Calculated properties

With PBE+D3, we obtain for corundum-type Mg4Ta2O9 (P-3c1) (remark: without LO-TO splitting) a highest optical phonon frequency at Γ of 800 cm-1. When Mg4Ta2O9 (P-3c1) is measured, the highest zone-centre phonon is 823 cm⁻¹ (powder, 84 K, Raman scattering).
Calculations on rock-salt PbSe (No. 225) with MS2 yield an elastic stiffness c33 of 137 GPa, an elastic stiffness c44 of 17.2 GPa and an elastic stiffness c66 of 17.2 GPa. In the lab, PbSe (Fm-3m) shows a C44 of 15.9 GPa (300 K).
With HSE06+D3, we obtain for γ-Si3N4 (Fd-3m) an average volume per atom of 8.0 Å3/atom. In the lab, Si3N4 (P63/m) shows a volume of 10.39 Å³/atom (200 K, diffraction).
Calculations on Sm2Ti2O5S2 (No. 139) with PBEsol yield a ΔE_f of -2.98 eV per atom.
With rVV10, we obtain for β-NaBH4 (No. 137) an average volume per atom of 8.9 Å3/atom.
With BEEF-vdW, we obtain for K3Cr2P3S12 (No. 14) (remark: it relaxed far from the starting structure) a lattice constant a of 10.055 Å, a lattice parameter b of 12.606 Å, a cell length c of 19.595 Å and an angle between the a and c axes of 114.36 deg.
Calculations on marcasite-type OsP2 with vdW-DF-cx yield a ΔE_f of -0.56 eV per atom. When it is measured, the formation enthalpy is -31.5 kcal/mol (298 K).
Calculations on filled skutterudite CeFe4P12 (Im-3) with r²SCAN0 yield an average volume per atom of 13.6 Å3/atom.